Computed values

When HfZrSO (space group P-6m2) (periodic 2/2 multilayer) is calculated with DFT (PBEsol), the theoretical band gap is 0.0 eV. We ran HSE06@PBE on BaSrZrSnO6 (space group Pmmm) (periodic 1/1 multilayer) and found that its theoretical band gap is 4.9 eV. We ran HSE06 hybrid DFT on anatase-type SnO2 and found that its theoretical band gap is 3.2 eV. In experiments on SnO2 (phase not stated), the band gap is 3.5 eV (before swift heavy ion irradiation). When CoPd (space group P-3m1) (periodic 3/3 multilayer) is calculated with DFT (PBE), the theoretical band gap is 0.0 eV. As measured, Pd0.5Co0.5 (alloy) has a band gap of 0 eV (metallic, no gap). When a 2D sheet of PtSe2 (double layer, interlayer rotation 180°, Se–Se eclipsed across the interface) is calculated with HSE06 hybrid DFT, the theoretical band gap is 1.5 eV. We ran DFT (PBE) on LiAg (space group R-3m) (periodic 1/1 multilayer) and found that its theoretical band gap is 0.0 eV. When a sheet of InTe (two layers, parallel, Te over a hollow) is calculated with optB86b-vdW, the theoretical band gap is 1.0 eV. When a 2D sheet of MoTe2 (bilayer, 180° twist, Te on top of Mo) is calculated with rev-vdW-DF2, the theoretical band gap is 1.0 eV. When In2GaAlO6 (space group R3) is calculated with HSE03, the theoretical band gap is 3.3 eV. When a sheet of InS (two layers, turned 180°, S over In) is calculated with PBE+D3(BJ), the theoretical band gap is 1.4 eV. When a 2D sheet of Bi2Se2Te (bilayer, 180° twist, Se on top of Te) is calculated with HSE06@PBE, the theoretical band gap is 1.3 eV. We ran HSE06@PBE on alpha-GaN and found that its theoretical band gap is 2.9 eV. In the lab, it shows a band gap of 3.4 eV (hexagonal). When Si-I is calculated with RPBE, the theoretical band gap is 0.6 eV. In the lab, Si (Fd-3m) shows a band gap of 1.12 eV (adamantine, 300 K). We ran HSE06 hybrid DFT on rock-salt CsCl (space group Fm-3m) and found that its theoretical band gap is 6.3 eV. In experiments on CsCl (Pm-3m), the band gap is 8.3 eV. When a 2D sheet of SbGaSe2Te is calculated with PBE+D3(BJ) (remark: doubtful: the gap is so narrow that the bands may be crossed or inverted), the theoretical band gap is 0.1 eV. We ran PBE0 on ordered HgTe0.5Se0.5 (space group P3m1) (remark: doubtful: the k-mesh, or the interpolation on it, may be too coarse) and found that its theoretical band gap is 0.5 eV. We ran DFT (PBEsol) on YFeNi3Pt (space group P-6m2) and found that its theoretical band gap is 0.0 eV. We ran HSE06 hybrid DFT on LaYBr3Cl3 (space group P-6) (periodic 1/1 multilayer) and found that its theoretical band gap is 4.7 eV. We ran PBE+D3(BJ) on a 2D sheet of ZrSeTe (parallel-stacked bilayer, Se on top of Zr) and found that its theoretical band gap is 0.0 eV. We ran PBE+D4 on BaGa4 (space group I4/mmm) and found that its theoretical band gap is 0.0 eV. We ran PBE+D3 on a 2D sheet of Sb2SeTe2 (two monolayers in the same orientation, tellurium above tellurium) and found that its theoretical band gap is 0.4 eV. We ran DFT (PBEsol) on InGaAl2N4 (space group P3m1) (periodic 1/1 multilayer) and found that its theoretical band gap is 1.3 eV. When NiAgCu2 (space group P4/mmm) is calculated with DFT (PBEsol), the theoretical band gap is 0.0 eV. When a 2D sheet of SnS2 is calculated with HSE06 hybrid DFT, the theoretical band gap is 2.4 eV.